RPBE gives a (110)-oriented Al2CoCu surface in P4/mmm, No. 123 (d_slab = 8.0 Å) a work function of 4.59 eV. PBE gives SrCuO2 in Cmcm a length of lattice vector a of 3.650 Å, a lattice parameter b of 16.20 Å, a c lattice constant of 3.993 Å, a mass per unit volume of 5.155 g cm⁻³, an average nearest-neighbor distance ⟨d_NN⟩ of 2.050 Å and a smallest interatomic separation of 1.905 Å. In the lab, SrCuO2 (Cmcm) shows a = 3.57, b = 16.32, c = 3.91 Å (300 K, on the paper's own axes) and a density of 5.32 g/cm³ (single crystal, X-ray density). LDA gives a free-standing 2D crystal of BAs in P63/mmc, No. 194 (number of layers: 3) an electron affinity (EA) of 5.02 eV. SCAN predicts that a (10-10) thin film of PtTe (ca. 7 Å thick, outermost tellurium exchanged for selenium) has a work function of 5.33 eV.